Task: estimate the MS2 result for LaIn3 [Pm-3m].
Answer: mean atomic volume 26.3 A^3/atom

Q: What does r²SCAN+D3 give for L12 Pd3Fe?
A: The net magnetization is 1.11 μB per atom.
When it is measured, the saturation moment per atom is 1.09 μB (experimental moment per formula unit).

Q: What does rev-vdW-DF2 give for B27 TiSi?
A: The ΔHf is -0.77 eV per atom.
Measurements on it find a formation enthalpy of -39.2 kcal/mol (298 K).

Task: estimate the hybrid DFT (HSE06) result for LaOBr [P4/nmm].
Answer: calculated energy gap 5.49 eV
In the lab, it shows an optical gap of 5.35 eV (powder, diffuse reflectance edge).

Task: estimate the DD-RSH-CAM result for TbRbSe2 [R-3m] (lattice parameters and atomic positions from r2SCAN+rVV10) (remark: 4f levels left out).
Answer: calculated energy gap 3.27 eV

Task: estimate the DFT-LDA result for rock-salt AgCl (remark: of the electrons alone, at long wavelengths).
Answer: optical index n 2.42 and optical birefringence 0.000
Measurements on it find a refractive index of 2.01 (at 2000 nm).

Task: estimate the r²SCAN0 result for corundum-type V2O3.
Answer: a 5.021 Å and lattice constant c 13.764 Å
As measured, it has a = 4.933, c = 13.94 Å (α-Al2O3 type).

Q: What does DFT (r2SCAN) give for hexagonal MnYO3 [P63cm]?
A: The ΔHf is -3.04 eV per atom.

Task: estimate the r²SCAN+rVV10, corrected for spin-orbit coupling result for spinel Sn3N4 [Fd-3m].
Answer: ΔHf -0.01 eV per atom

Q: What does PBE0 give for B2 CsI (lattice parameters and atomic positions from r2SCAN+rVV10)?
A: The calculated minimum direct band gap is 5.73 eV.
In experiments on CsI (Pm-3m), the band gap is 6.2 eV.

Task: estimate the r²SCAN+D3 result for CaFe4Sb12 [Im-3] (remark: in its own antiferromagnetic order).
Answer: net magnetization 0.00 μB per atom

Task: estimate the DFT (PBE) result for MoPt2-type VPt2 [Immm].
Answer: mean atomic volume 14.7 A^3/atom
Experimentally, VPt2 (Immm) has a volume of 14.39 Å³/atom (diffraction).

Task: estimate the AM05 result for B33 NiZr [Cmcm].
Answer: longitudinal sound speed 5.09 km s⁻¹, transverse sound velocity 2.21 km s⁻¹ and Debye temperature (ΘD) 287 K
Experiment gives it a Debye temperature of 270 K (CrB type).

Task: estimate the LC-ωPBE result for In2HgS4 thiospinel (geometry optimized with r2SCAN).
Answer: calculated minimum direct band gap 6.53 eV
Measurements on In2HgS4 (Fd-3m) find a smallest direct gap of 1.75 eV (optical reflection).

Q: What does QSGW give for InBa2SbSe5 [Cmc21] (lattice parameters and atomic positions from r2SCAN+rVV10)?
A: The calculated energy gap is 2.08 eV.
Experiment gives it an optical gap of 1.92 eV (at an unstated temperature).

Task: estimate the revPBE result for wolframite-type WFeO4.
Answer: spin moment per Fe atom 3.36 μ_B
In the lab, it shows an ordered moment of 4.75 μB (for Fe, 30 K, neutron powder diffraction).

Task: estimate the G0W0 from r²SCAN result for cubic Sc2O3 (geometry optimized with r2SCAN).
Answer: calculated minimum direct band gap 6.50 eV
In the lab, Sc2O3 (Ia-3) shows a band gap of 6.0 eV (cubic).

Task: estimate the revPBE+D3 result for TaCl3 [C2/m].
Answer: a 6.102 Å, unit cell dimension b 9.790 Å, lattice constant c 6.261 Å and crystallographic angle β 106.77 °

Task: estimate the optB86b-vdW, under hydrostatic pressure result for xenotime TbPO4.
Answer: bulk modulus K 146 GPa

Q: What does r²SCAN+D3 give for YbAs [Fm-3m] (remark: in its own antiferromagnetic order)?
A: The net magnetization is 0.00 μB per atom.

Q: What does optB86b-vdW give for CoP3 [Im-3]?
A: The mean atomic volume is 14.3 A^3/atom.
When it is measured, the volume is 14.33 Å³/atom (diffraction).

Q: What does PBE0 give for Pd3P2S8 [P-3m1]?
A: The calculated minimum direct band gap is 3.56 eV.

Task: estimate the LC-ωPBE result for rock-salt BaS [Fm-3m] (on the r2SCAN+rVV10 structure).
Answer: calculated minimum direct band gap 8.14 eV
In experiments on it, the smallest direct gap is 3.94 eV (NaCl type, single crystal, 2 K, direct gap at X point).

Q: What does PBEsol-1/2 give for Cs2HgSn3Se8 [P212121] (on the r2SCAN+rVV10 structure)?
A: The calculated energy gap is 1.69 eV.
In the lab, it shows a band gap of 1.96 eV (orthorhombic).